First-principles data

According to MGGAC, HfTiSe2Te2 (space group P3m1) has a theoretical band gap of 0.00 eV.
At the M08-SO level, hexaindium heptasulfide (In6S7) (space group P21/m) (remark: doubtful: the step to a band edge, which was taken from another method's bands, may not hold here) shows a theoretical band gap of 2.70 eV. As measured, it has a band gap of 0.93 eV (optical band-edge spectroscopy).
According to DFT-r2SCAN, Ni3Al5 (space group C2/m) has a shortest distance from Ni to its first shell of neighbours of 2.451 Å and a longest distance from Ni to its first shell of neighbours of 2.808 Å.
According to DFT-HSE06, Ni2CuAl intermetallic (space group P4/mmm) (remark: doubtful: it includes the strain energy of another functional's geometry) has an energy of formation of -0.39 eV/atom. In the lab, Ni2CuAl (alloy, Pm-3m) shows a formation enthalpy of -155.6 kJ/mol (high-temperature direct reaction calorimetry).
At the DFT-PBEsol level, Nb3Rh intermetallic (space group Pm-3n) shows a density of states within about 0.2 eV of the Fermi level of 0.786 states/eV per atom, a shear modulus (Hill average) of 92.40 GPa, a Young's modulus (Hill average) of 243.2 GPa, an elastic constant C11 of 407.9 GPa, an elastic constant C12 of 126.4 GPa and an elastic constant C44 of 69.27 GPa.
According to DFT-r2SCAN, Ni6CuAgGa4 intermetallic (space group I4/mmm) (+2% equibiaxial strain in (100)) has a lattice constant c of 18.30 Å, a density of 9.006 g/cm³, a mean distance to the nearest neighbour of 2.450 Å, a shortest distance from Ag to its first shell of neighbours of 2.603 Å, a longest distance from Ag to its first shell of neighbours of 3.073 Å and a strain normal to the (100) plane of -1.765 %.
According to OFR2, Ti3Mo5 intermetallic (space group Pbam) has a density of states within about 0.4 eV of the Fermi level of 0.939 states/eV per atom.
According to mBJ, the magnesium zinc carbide MgZnC (space group P42/mmc) has a median energy of the optical transitions of 4.575 eV.
At the DFT-HSE06 level, Ra2SH2 (space group I4/mmm) shows an energy of formation of -1.05 eV/atom.
At the DFT-PBEsol level, V3WCN2 (space group Imm2) (-1.2% equibiaxial strain in (010)) shows a volume of 9.6 Å³/atom.
According to HISS, Ca2CrO3Br (space group P4/nmm) (remark: not the ground state) has a theoretical band gap of 4.87 eV.
According to EAM (force field), TaMo2W3Al2 intermetallic (space group C2) (-1.5% equibiaxial strain in (001)) has a volume of 16.5 Å³/atom.